DFT results

formula, symmetry, case, theory, remark, result, experiment
C15 ZrCr2, Fd-3m, -, PET-OMAD-S (machine-learned potential), -, bulk modulus 167 GPa, bulk modulus = 162 GPa (C15)
Bi3S3O2, I4/mmm, -, rVV10, -, volume per atom 21.6 A^3/atom, volume = 20.31 Å³/atom (diffraction)
La2Pd2Si, Immm, -, PBEsol, without LO-TO splitting, highest phonon wavenumber at q = 0 (without LO–TO splitting) 253 1/cm, -
Mg6AuGa, I4/mmm, -, PBEsol, -, lowest zone-centre optic mode frequency (negative when imaginary) 11.51 1/cm, -
K2Li2PtO4, C2/m, -, MGGAC, -, orientationally averaged effective hole mass (harmonic average) 3.204 m_e, -
AgZnVO4, I-4, +1.6% biaxial strain in the (100) plane, LDA, -, volume per atom 14.5 A^3/atom, -
Sc2Fe3Ir, R-3m, -, mBEEF, -, DOS within ~0.2 eV of EF 0.531 states/eV per atom; spin polarization near EF -9.31 %; highest spin magnetic moment among all atomic sites 2.479 Bohr magnetons, -
In2GaN2As, P3m1, +3% shear strain between [1-100] and [11-20], r2SCAN, without LO-TO splitting, highest phonon wavenumber at q = 0 (without LO–TO splitting) 597 1/cm, -
ZrTe2, R-3m, at 1.5 GPa, HSE06+D3(BJ), -, lowest zone-centre optic mode frequency (negative when imaginary) 106.6 1/cm, -
Fr2AgInCl6, Fm-3m, -, r2SCAN+D3(BJ), doubtful, orientationally averaged effective hole mass (harmonic average) 0.718 m_e, -
Zn2SnSiN4, I-4, -, r2SCAN+D3(BJ), -, static dielectric constant ε0 10.4, -
zinc-blende boron monoarsenide, -, -1.5% uniaxial strain along [001], r2SCAN, -, strain energy per atom 2.547 meV per atom; uniaxial tensile stress (negative in compression) -3.955 GPa, -
Zr6Sn2O, Fm-3m, -, r2SCAN, -, DOS within ~0.2 eV of EF 1.029 states/eV per atom, -
NiAg2Si, I-4m2, -, r2SCAN, doubtful: it relaxed to a cell whose proportions differ from the given one's by over 8%, formation energy per atom 0.22 eV/atom, -
NbMoPd, P4/nmm, -, r2SCAN, without LO-TO splitting, highest phonon wavenumber at q = 0 (without LO–TO splitting) 266 1/cm, -
CuSc2InN, P4/mmm, -, LDA, -, volume per atom 15.2 A^3/atom, -
MgHf3C4, Pm-3m, -, MACE-MPA-0 (machine-learned potential), without LO-TO splitting, highest phonon wavenumber at q = 0 (without LO–TO splitting) 541 1/cm, -
ZrTiSi, P4/nmm, -, r2SCAN, -, volume per atom 17.6 A^3/atom, -
Tl3InF4, I4mm, -, rVV10, -, formation energy per atom -1.82 eV/atom, -
AgHg2InS4, I-42m, +2% uniaxial strain along [001], PBEsol, without LO-TO splitting, highest phonon wavenumber at q = 0 (without LO–TO splitting) 297 1/cm, -
CdZnSn2O6, R3, -, PBEsol, -, bulk modulus 148 GPa, -
Ga2TaAsO8, Cmmm, -1.2% biaxial strain in the (010) plane, r2SCAN, -, maximum distance from As to its first-shell neighbors 1.852 Å; out-of-plane strain ε⊥ for the (010) orientation 0.812 %, -
CdSnTeO6, P312, -, HSE06, -, lowest zone-centre optic mode frequency (negative when imaginary) 112.5 1/cm, -
Co5Ni, P4/mmm, -, PBEsol, -, DOS within ~0.2 eV of EF 1.077 states/eV per atom; spin polarization near EF -71.85 %; Hill shear modulus 120.5 GPa; Young's modulus (Voigt–Reuss–Hill average) 310.6 GPa; c11 445.2 GPa; c12 98.78 GPa, -